* cubic Cd3 Nb1 in Pm-3m, #221: DFT-PBE elastic constant C44 59.76 GPa, Poisson's ratio (Hill average) 0.286, longitudinal speed of sound in a polycrystal 4.191 km/s, transverse speed of sound in a polycrystal 2.295 km/s, elastic Debye temperature 279.4 K
* Ag in Fm-3m: rVV10 elastic constant C44 40.62 GPa, Poisson's ratio (Hill average) 0.370, longitudinal speed of sound in a polycrystal 3.606 km/s, transverse speed of sound in a polycrystal 1.639 km/s, elastic Debye temperature 209.3 K [experimental value: C44 = 46 GPa (cubic, single crystal, 298 K), Poisson's ratio = 0.37 (fcc), longitudinal speed of sound = 3.7 km/s, transverse speed of sound = 1590 m/s (from measured elastic properties), Debye temperature = 215 K (fcc)]
* trigonal Al1 As3 Ga1 In1 in P3m1, #156, cell parameters taken from InGaAlSb3: DFT-PBEsol (remark: doubtful) elastic constant C44 23.42 GPa, Poisson's ratio (Hill average) 0.031, longitudinal speed of sound in a polycrystal 3.563 km/s, transverse speed of sound in a polycrystal 2.478 km/s, elastic Debye temperature 255.8 K
* In6Al2P7As in P3m1: PET-OMAD-S (machine-learned potential) elastic constant C44 27.38 GPa, Poisson's ratio (Hill average) 0.293, Vickers hardness (empirical estimate) 4.793 GPa, longitudinal speed of sound in a polycrystal 4.963 km/s, transverse speed of sound in a polycrystal 2.687 km/s, elastic Debye temperature 307.7 K
* rutile SnO2: PET-MAD-S 1.6 (machine-learned potential) elastic constant C44 98.69 GPa, Poisson's ratio (Hill average) 0.290, longitudinal speed of sound in a polycrystal 6.943 km/s, transverse speed of sound in a polycrystal 3.777 km/s, elastic Debye temperature 546.7 K [experimental value: C44 = 103.1 GPa (single crystal, 300 K), Poisson's ratio = 0.294 (rutile, 298 K, Hill average from single-crystal constants, ultrasonic pulse), longitudinal speed of sound = 7.062 km/s (rutile, 298 K, Hill average from single-crystal constants, ultrasonic pulse), transverse speed of sound = 3.75 km/s (polycrystal, ultrasonic), Debye temperature = 563 K (rutile)]
* rhombohedral Bi1 Fe2 In1 O6 in R3, #146: CHGNet 0.3.0 (machine-learned potential) elastic constant C44 40.04 GPa, Poisson's ratio (Hill average) 0.307, longitudinal speed of sound in a polycrystal 4.615 km/s, transverse speed of sound in a polycrystal 2.434 km/s, elastic Debye temperature 351.0 K
* trigonal Al1 Ga1 In4 P6 in P3m1, #156: PET-MAD-S 1.6 (machine-learned potential) elastic constant C44 29.21 GPa, Poisson's ratio (Hill average) 0.283, Vickers hardness (empirical estimate) 5.293 GPa, longitudinal speed of sound in a polycrystal 5.197 km/s, transverse speed of sound in a polycrystal 2.857 km/s, elastic Debye temperature 329.1 K
* NaLaSn2S6 in P4/mmm: PET-OMat-S (machine-learned potential) elastic constant C44 14.62 GPa, Poisson's ratio (Hill average) 0.358, longitudinal speed of sound in a polycrystal 4.401 km/s, transverse speed of sound in a polycrystal 2.067 km/s, elastic Debye temperature 236.0 K
* rhombohedral ordered In0.5Ga0.5Te in R3m, #160: PET-OMAD-S+D3(BJ) (machine-learned potential) elastic constant C44 15.04 GPa
* rhombohedral C1 Ge1 Pb2 in R3m, #160: PET-MAD-S 1.6 (machine-learned potential) elastic constant C44 23.19 GPa
* B2 TiRu: PW91 elastic constant C44 84.76 GPa, Poisson's ratio (Hill average) 0.287, longitudinal speed of sound in a polycrystal 6.497 km/s, transverse speed of sound in a polycrystal 3.550 km/s, elastic Debye temperature 481.9 K
* trigonal Cd3 S3 Se1 Zn1 in P3m1, #156: PET-OMat-S (machine-learned potential) elastic constant C44 16.68 GPa, Poisson's ratio (Hill average) 0.342, longitudinal speed of sound in a polycrystal 4.086 km/s, transverse speed of sound in a polycrystal 2.003 km/s, elastic Debye temperature 227.4 K
* trigonal Mg1 Se3 Zn2 in P3m1, #156: MACE-MPA-0 (machine-learned potential) elastic constant C44 18.60 GPa
* AlWCAs in P3m1: PET-OMAD-S (machine-learned potential) elastic constant C44 29.29 GPa, Poisson's ratio (Hill average) 0.421, longitudinal speed of sound in a polycrystal 4.817 km/s, transverse speed of sound in a polycrystal 1.777 km/s, elastic Debye temperature 238.0 K
* hexagonal Bi1 Sb1 Zr6 in P-6m2, #187: SevenNet-l3i5 (machine-learned potential) elastic constant C44 11.27 GPa
* tetragonal ordered GaP0.5Sb0.5 in P-4m2, #115: DFT-PBE (remark: doubtful) elastic constant C44 41.27 GPa, Poisson's ratio (Hill average) 0.257, Vickers hardness (empirical estimate) 4.814 GPa, longitudinal speed of sound in a polycrystal 4.500 km/s, transverse speed of sound in a polycrystal 2.572 km/s, elastic Debye temperature 290.4 K
* hexagonal Hf1 O9 Pb1 Si3 in P-6c2, #188: MACE-MPA-0 (machine-learned potential) elastic constant C44 47.14 GPa, Poisson's ratio (Hill average) 0.291, longitudinal speed of sound in a polycrystal 5.635 km/s, transverse speed of sound in a polycrystal 3.062 km/s, elastic Debye temperature 420.4 K
* rutile (TiO2): PET-MAD-S 1.6 (machine-learned potential) elastic constant C44 122.2 GPa, Poisson's ratio (Hill average) 0.269 [experimental value: C44 = 124 GPa (rutile, 298 K), Poisson's ratio = 0.281 (rutile, single crystal, 298 K, Hill average from single-crystal constants, Brillouin scattering)]
* ScAlO3 in R32: SevenNet-l3i5+D3(BJ) (machine-learned potential) elastic constant C44 97.23 GPa, Poisson's ratio (Hill average) 0.290, longitudinal speed of sound in a polycrystal 9.273 km/s, transverse speed of sound in a polycrystal 5.046 km/s, elastic Debye temperature 774.3 K [experimental value: ScAlO3 (Pnma): longitudinal speed of sound = 9.25 km/s (polycrystal, bulk density 4.15 g/cm3); ScAlO3 (perovskite, Pnma): transverse speed of sound = 5.72 km/s (isotropic aggregate)]
* B1 SiC: DFT-PBE elastic constant C44 314.5 GPa
* rhombohedral C1 Fe4 Si3 in R3, #146: MACE-MPA-0 (machine-learned potential) elastic constant C44 72.48 GPa
* tetragonal Be1 Pb2 Sr1 Ti1 in P4/nmm, #129: PET-OMat-S (machine-learned potential) elastic constant C44 26.36 GPa, Poisson's ratio (Hill average) 0.310, longitudinal speed of sound in a polycrystal 3.257 km/s, transverse speed of sound in a polycrystal 1.708 km/s, elastic Debye temperature 194.7 K
* Hg6SSe5 in P3m1: PET-OMat-S (machine-learned potential) elastic constant C44 13.15 GPa, Poisson's ratio (Hill average) 0.340, longitudinal speed of sound in a polycrystal 2.864 km/s, transverse speed of sound in a polycrystal 1.410 km/s, elastic Debye temperature 151.4 K
* rhombohedral In1 N4 Sc2 Y1 in R3m, #160: PET-OMAD-S (machine-learned potential) elastic constant C44 97.64 GPa, Poisson's ratio (Hill average) 0.246, longitudinal speed of sound in a polycrystal 7.508 km/s, transverse speed of sound in a polycrystal 4.357 km/s, elastic Debye temperature 624.3 K